First-principles data

- Al3GaBP5 (Cm), +1% uniaxial strain along [001]: PBEsol volume 18 Å³ per atom
- CsCl-type VRu, started as P4/mmm: LDA volume 13 Å³ per atom [expt.: volume 13.37 Å³/atom (diffraction)]
- intermetallic LaIr3Ni2 (P6/mmm, no. 191): r2SCAN volume 16 Å³ per atom
- Sc2SeTe2 (R-3m, no. 166), +1.6% biaxial strain in the (0001) plane: rVV10 volume 29 Å³ per atom
- In5AlP4Sb2 (Cm, no. 8), +0.5% uniaxial strain along [010]: PET-OMAD-S (machine-learned potential) volume 27 Å³ per atom
- In8AlGaAs10 (Cm), +1% uniaxial strain along [010]: PET-OMAD-S (machine-learned potential) volume 27 Å³ per atom
- C10H2I2O2S2 (C2/c, no. 15): rVV10 volume 16 Å³ per atom
- strontium cobalt bismuth oxide Sr2CoBiO6 (I4/m, no. 87): r2SCAN-L (remark: doubtful) volume 13 Å³ per atom
- intermetallic Mg4Pt3Zn (P4/mmm, no. 123): PET-OMat-S (machine-learned potential) volume 16 Å³ per atom
- Y6Ga2CN (P4/mmm): PBEsol volume 21 Å³ per atom
- intermetallic In8Pb3 (C2/m, no. 12): PET-OMAD-S (machine-learned potential) (remark: doubtful: it relaxed to a cell whose proportions differ from the given one's by over 8%) volume 27 Å³ per atom
- intermetallic Mg3TiRh4 (P4/mmm, no. 123), +1.2% uniaxial strain along [001]: PET-OMAD-S (machine-learned potential) volume 14 Å³ per atom